Computed values

compound; space group; system; theory; remark; calculated Eg [eV]; expt.
As2 Ga2 In5 N5; R3m; at 3 GPa; HSE06; -; 0.00; -
Hf1 W1; Fd-3m; -; HSE06; -; 0.00; -
Ba2LaRuO6; R-3; +1% uniaxial strain along [11-20]; HSE06; not the ground state; 2.21; -
Ba6 Ca3 Mg1 Sr2; Imm2; +1.5% uniaxial strain along [100]; HSE06; -; 0.00; -
layered LiCoO2; -; +2.4% uniaxial strain along [1-100]; SCAN0; -; 5.70; -
Ca1 Cu1 Zn1; Imma; -; r²SCAN+SOC; -; 0.00; -
ordered Sn0.5Si0.5O2; Cmmm; +1% uniaxial strain along [001]; HSE06; -; 4.06; -
ordered Hf0.5Zr0.5Se1.5Te0.5; P3m1; -2.25% uniaxial strain along [1-100]; PBEsol; -; 0.00; -
Al1 Cu1 Ga1 Ti1; Pmmm; on the lattice of HfCuGaAl; HSE06; -; 0.00; -
Al1 O6 Pb2 Ta1; Fm-3m; at 3 GPa; mBJ; -; 3.81; -
Ge1 Hf2 O8 Pb1; Cmm2; -; HSE06; -; 2.92; -
Ge1 Ti1 W1; P-62m; -; revTPSS; -; 0.00; -
C1 Hf1 Ti1; Fmmm; -; HSE06; -; 0.00; -
ordered AgGaS1.5Te0.5; C2; +1.5% biaxial strain in the (001) plane; LDA; -; 0.52; -
Mg3 Mo1 Rh6 W2; Cmmm; -; HSE06; -; 0.00; -
NbIrSn; F-43m; -0.8% biaxial strain in the (001) plane; PBEsol; -; 0.58; -
tungstenite (WS2); P6_3/mmc; -; GFN1-xTB (tight binding); doubtful: it relaxed to a cell whose proportions differ from the given one's by over 8%; 1.84; band gap = 1.4 eV (bulk, indirect)
Te; P3_121; +3% shear strain between [0001] and [1-100]; HSE06; -; 0.90; unstrained Te (hexagonal, P3121): band gap = 0.33 eV
Pb5 Si7; P3m1; -; r2SCAN; -; 0.00; -
ordered PbSe0.5Te0.5; P4/nmm; +1.6% biaxial strain in the (001) plane; HISS; -; 0.99; unstrained PbSe0.5Te0.5 (alloy, Fm-3m): band gap = 0.3 eV (300 K, optical gap)
C1 Mo1 V1; I-42d; on the lattice of TiVC; HSE06; -; 0.00; unstrained C1 Mo1 V1 (hexagonal): band gap = 0 eV (a metal, no gap)
C1 Nb2 Si1; P6_3/mmc; -; HSE12; -; 0.00; -
La1 Rh2 Ti1 Zn1; I-4m2; -; HSE06; -; 0.00; -
Pb3ZnSTe2Se; Pm; -; PBEsol; -; 0.48; -